Q: What does rev-vdW-DF2 give for Sn4Si4C5Ge3 (P3m1)?
A: The volume is 17.3 Å³ per atom.

Task: estimate the PET-OMat-S (machine-learned potential) result for Zn₂AsBr (R3m, rhombohedral) (remark: doubtful: it relaxed to a cell whose proportions differ from the given one's by over 8%).
Answer: volume 28.6 Å³ per atom

Task: estimate the MACE-MPA-0 (machine-learned potential) result for Ag2AlBZrO6 (R3m).
Answer: volume 13.2 Å³ per atom

Task: estimate the DFT-PBE result for Sn3ZrV2C5 (P63/mmc).
Answer: volume 16.5 Å³ per atom

Task: estimate the SevenNet-l3i5 (machine-learned potential) result for In2GeSiO7 (Cm).
Answer: volume 12.9 Å³ per atom

Task: estimate the DFT-PBE result for YScInN₃ (I4mm, tetragonal) (biaxial ε_∥ = +3%, (110) plane).
Answer: volume 13.7 Å³ per atom

Q: What does PBE+U give for MoCr₂BiO₈ (C2/m, monoclinic)?
A: The volume is 12.7 Å³ per atom.

Experimentally, TiS2 (P-3m1) has a volume of 19.14 Å³/atom (diffraction).
Task: estimate the PBE+D3(BJ) result for TiS2 (P-3m1).
Answer: volume 17.9 Å³ per atom

Q: What does DFT (LDA) give for Sr₂HfSnO₆ (P4/m, tetragonal) (biaxial ε_∥ = +2%, (001) plane)?
A: The volume is 13.5 Å³ per atom.

Task: estimate the MACE-MPA-0 (machine-learned potential) result for La₂BiNiO₆ (P4/mmm, tetragonal).
Answer: volume 14.6 Å³ per atom

Task: estimate the DFT-PBEsol result for ordered Hf₀.₅Zr₀.₅Mn₂ (P6₃mc, hexagonal) (NM calculation).
Answer: volume 13.6 Å³ per atom

Q: What does DFT-PBE give for PtBi4 (P4/nbm)?
A: The volume is 29.0 Å³ per atom.

Q: What does DFT-r2SCAN give for InBAsBi (R3m)?
A: The volume is 24.7 Å³ per atom.

Q: What does PBE+D3(BJ) give for AlIn3N4 (Imm2)?
A: The volume is 14.1 Å³ per atom.

Q: What does MACE-MPA-0 (machine-learned potential) give for Fe3PdPtNi (P3m1)?
A: The volume is 13.3 Å³ per atom.

Q: What does PET-OMAD-S (machine-learned potential) give for W₃Hf₅Si₆Ge₂ (Pmm2, orthorhombic) (under uniaxial strain of +1.2% in the [010] direction)?
A: The volume is 16.6 Å³ per atom.

Task: estimate the DFT-PBE result for LaAlRu (Imma).
Answer: volume 20.2 Å³ per atom

Q: What does PET-OMAD-S (machine-learned potential) give for Ti₄MoAl₃ (Cm, monoclinic) (biaxial ε_∥ = -2%, (100) plane)?
A: The volume is 15.4 Å³ per atom.

Task: estimate the SevenNet-l3i5 (machine-learned potential) result for NbCrCN (P3m1, trigonal) (biaxial ε_∥ = +1%, (112̄0) plane).
Answer: volume 10.2 Å³ per atom

Q: What does r2SCAN+D3(BJ) give for InAlPAs (Pmm2, orthorhombic)?
A: The volume is 23.8 Å³ per atom.

Q: What does DFT-PBEsol give for VTa₂NbO₈ (Cmmm, orthorhombic) (biaxial ε_∥ = -1%, (010) plane)?
A: The volume is 11.2 Å³ per atom.

Q: What does revTPSS give for MgZn₂O₃ (R3, rhombohedral) (at 10 GPa)?
A: The volume is 11.2 Å³ per atom.

Q: What does MACE-MPA-0 (machine-learned potential) give for TiClF (P63/mmc)?
A: The volume is 24.0 Å³ per atom.

Q: What does DFT-PBEsol give for AlNbO4 (P21)?
A: The volume is 9.8 Å³ per atom.